How well do first-principles methods describe C6H18Cl2MnN18O4 (P3)?

Volume. Calculations give 9.31 Å³/atom with r²SCAN+rVV10. Measurements give 9.85 Å³/atom (296 K, diffraction).